Simulation summary

scandium monophosphide (P63/mmc, no. 194) / SCAN / volume 19 Å³/atom [measured: ScP (Fm-3m): volume 18.74 Å³/atom (diffraction)]
Sc4SnB2Se (P-6m2, no. 187) / MACE-MPA-0 (machine-learned potential) / volume 19 Å³/atom
NbSn3S7Se (P3m1, no. 156) / r²SCAN+rVV10 / volume 23 Å³/atom
BaSrPBr (R3m, no. 160) / PBEsol / volume 33 Å³/atom
ScPtNiSn (F-43m, no. 216) / r2SCAN / volume 16 Å³/atom
InAlPAs (P3m1, no. 156), at p = 2 GPa / PET-MAD-S 1.6 (machine-learned potential) / volume 24 Å³/atom
Li2HgSnSeTe3 (Cm, no. 8), uniaxial strain ε = +0.8% along [010] / LDA / volume 29 Å³/atom
Zr2WIn (P4/mmm) / PET-OMat-S (machine-learned potential) / volume 21 Å³/atom